First-principles data

- L12 ScAl₃ (space group Pm3̄m): GGA-PBEsol G 75 GPa, Young's modulus of elasticity 177 GPa [experiment: shear modulus 68 GPa, Young's modulus 166 GPa (L1_2, 298 K)]
- MgAu3Al5 (space group Imm2): GGA-PBEsol ρ 7.47 g/cm³, E_hull (compound itself excluded from the hull) 26 meV atom⁻¹, electronic DOS g(EF) 0.33 per eV per atom
- Sn₆SiO₈ (space group F4̄3m): r2SCAN+rVV10 volume per atom 18.1 Å3/atom [experiment: Sn6SiO8 (P63mc): volume 18.77 Å³/atom (diffraction)]
- BiAuO(SO₄) (space group P1̄): r2SCAN+rVV10 formation energy -1.16 eV/atom
- SrZr₂O₅ (space group P3̄): r²SCAN ρ 5.28 g/cm³, E_hull (compound itself excluded from the hull) 210 meV atom⁻¹, cohesive energy Ec 6.86 eV/atom
- orthorhombic-I HfO₂ (space group Pbca): HSE theoretical bandgap energy 5.97 eV [experiment: HfO2 (phase not stated): band gap 5.5 eV]
- Hg₃Se₂ (space group R3̄m): r2SCAN+rVV10 total magnetic moment per atom 0.00 μ_B/atom
- LuZrCo₂ (space group Fm3̄m): r²SCAN ρ 9.37 g/cm³, E_hull (compound itself excluded from the hull) 24 meV atom⁻¹, cohesive energy Ec 5.11 eV/atom, electronic DOS g(EF) 0.41 per eV per atom
- La5Cu4GaAl15 (space group I4): r²SCAN volume per atom 19.8 Å3/atom
- Mn₆CoIr (space group I4/mmm): r²SCAN volume per atom 13.5 Å3/atom
- CuCd₄O₅ (space group I4/m): r2SCANh formation energy -1.08 eV/atom
- Sc₂TiO₅ (space group Cm): HSE theoretical min. direct gap 5.12 eV